| crystal | symmetry | system | lab value | functional | remark | result |
|---|---|---|---|---|---|---|
| rhombohedral ScBiAl₂O₆ | R3 | under uniaxial strain of -1.6% in the [11̄00] direction | - | PET-MAD-S 1.6+D3(BJ) (machine-learned potential) | - | strain energy 2.417 meV atom⁻¹; uniaxial stress (tension positive) -4.807 GPa |
| orthorhombic Zr₃Ge₃N₈ | Imm2 | - | - | PBEsol | - | enthalpy of formation -0.70 eV/atom |
| orthorhombic SrSnS₃ | Pnma | - | - | HSEsol | doubtful: the step to a band edge, which was taken from another method's bands, may not hold here | theoretical direct gap E_g,dir 1.760 eV |
| AlBN2 | Cm | +1.6% biaxial strain in the (100) plane, other dimensions held | - | PET-MAD-S 1.6 (machine-learned potential) | - | strain energy 11.02 meV atom⁻¹; mean biaxial stress (tension positive) 11.94 GPa |
| monoclinic AlIn₅N₆ | Cm | - | - | PBE | - | density 6.310 g/cm3; avg. NN distance r_NN 2.062 Å; lattice parameter along the a axis 6.038 Å; unit-cell parameter b 10.48 Å; c-axis lattice parameter 6.037 Å; β angle of the conventional unit cell 109.3 deg |
| orthorhombic ordered Si₀.₅Ge₀.₅O₂ | Cmmm | under uniaxial strain of +1.5% in the [001] direction | - | PBE | - | largest O–ligand distance in the first coordination shell 1.943 Å; average strain perpendicular to the loading direction -0.499 % |
| monoclinic ordered SrHf₀.₅Ti₀.₅O₃ | C2/m | - | - | MACE-MPA-0 (machine-learned potential) | - | softest optical mode frequency at q = 0 (negative if unstable) 55.63 cm-1 |
| monoclinic SnPtS₄ | P2/m | under biaxial strain of +1% in the (001) plane | - | HSE06@PBE | doubtful: the step to a band edge, which was taken from another method's bands, may not hold here | theoretical band-gap energy 1.38 eV |
| rhombohedral Li₂TaVO₆ | R3̄ | using the Li₂TaAsO₆ cell parameters | - | MACE-MPA-0+D3(BJ) (machine-learned potential) | - | softest optical mode frequency at q = 0 (negative if unstable) -98.44 cm-1 |
| ordered W₀.₅Mo₀.₅S₁.₅Se₀.₅ | - | sheet | - | PBEsol | doubtful | CBM effective mass 0.44 m0 |
| Na3NbO8 | I-42m | - | - | r2SCAN | - | CBM effective mass 2.57 m0 |
| w-InN | - | under biaxial strain of +0.75% in the (0001) plane | - | PET-OMAD-S (machine-learned potential) | - | softest optical mode frequency at q = 0 (negative if unstable) 78.66 cm-1 |
| tetragonal Al₂AsBi | P4̄m2 | - | - | SevenNet-0+D3(BJ) (machine-learned potential) | - | bulk modulus B 58 GPa |
| IrCu2 | I4/mmm | -0.5% biaxial strain in the (110) plane | - | AM05 | - | V/N 12.3 Å³/atom |
| trigonal InAl₂P₃ | P3m1 | - | - | HSE06 | - | theoretical band-gap energy 2.02 eV |
| trigonal CrTiNbN₃ | P3m1 | under biaxial strain of -2% in the (112̄0) plane | - | PBEsol | - | V/N 9.2 Å³/atom |
| hexagonal TaNb₂N₃ | P6̄m2 | under biaxial strain of +2.25% in the (0001) plane | - | PBEsol | - | V/N 11.0 Å³/atom |
| cubic perovskite PbMoO₃ | - | - | - | r2SCAN+rVV10 | - | DOS near E_F (about ±0.2 eV) 0.400 states/eV per atom |
| B2 CoFe | Pm3̄m | under biaxial strain of -2.4% in the (001) plane | unstrained CoFe (Pm-3m): volume = 11.66 Å³/atom (diffraction) | MEAM (force field) | - | V/N 11.6 Å³/atom |
| W3Nb5 | Cmm2 | - | - | PET-OMat-S (machine-learned potential) | - | softest optical mode frequency at q = 0 (negative if unstable) 30.15 cm-1 |
| tetragonal Sr₂MgWSe₆ | I4/m | - | - | vdW-DF-C09 | doubtful | DOS near E_F (about ±0.2 eV) 0.302 states/eV per atom |
| rhombohedral ordered In₀.₈Al₀.₂P | R3m | under biaxial strain of -2% in the (0001) plane | - | PBE | - | lattice parameter along the a axis 4.062 Å; c-axis lattice parameter 51.40 Å; density 4.348 g/cm3; avg. NN distance r_NN 2.489 Å; shortest center-to-vertex distance in the In coordination polyhedron 2.528 Å; largest In–ligand distance in the first coordination shell 2.584 Å |
| orthorhombic Ta₂O₅ | Pmm2 | under uniaxial strain of +1% in the [001] direction | unstrained Ta2O5 (Amm2): band gap = 4.0 eV (powder, diffuse reflectance) | vdW-DF-C09 | - | theoretical direct gap E_g,dir 2.614 eV |
| orthorhombic Ba₄Ti₃O₁₀ | Cmce | under 9 GPa pressure | - | PET-OMat-S (machine-learned potential) | - | V/N 13.4 Å³/atom |
| rhombohedral Hf₂Zr₂C₃N | R3m | - | - | MACE-MPA-0 (machine-learned potential) | - | elastic constant C44 190.9 GPa |
| trigonal InAl₂Sb₃ | P3m1 | under 3 GPa pressure | - | HSE06@PBE | - | theoretical direct gap E_g,dir 1.593 eV |
| monoclinic Ag₂Cu₂TeO₆ | C2/m | - | - | r2SCAN | - | enthalpy of formation -0.71 eV/atom |
| GaBO2Se | Ima2 | - | - | PBEsol | - | CBM effective mass 0.36 m0 |
| rhombohedral Ru₃Co₂Ga₅ | R3̄m | +3% (0001) biaxial strain, out-of-plane dimension fixed | - | SevenNet-0 (machine-learned potential) | - | strain energy 26.12 meV atom⁻¹; mean biaxial stress (tension positive) 9.478 GPa |
| hexagonal TaNb₅C₆ | P6̄m2 | - | - | PBEsol | - | V/N 11.3 Å³/atom |
| trigonal NaCaVF₆ | P3̄1c | - | - | PBE+U | - | net magnetic moment μ 0.22 μB per atom |
| monoclinic WSSe | Pm | under biaxial strain of -2.4% in the (001) plane | WSSe (P3m1): optical gap = 1.84 eV (film, 1 layer, photoluminescence band centre) | PBE+rVV10L | - | theoretical band-gap energy 0.90 eV |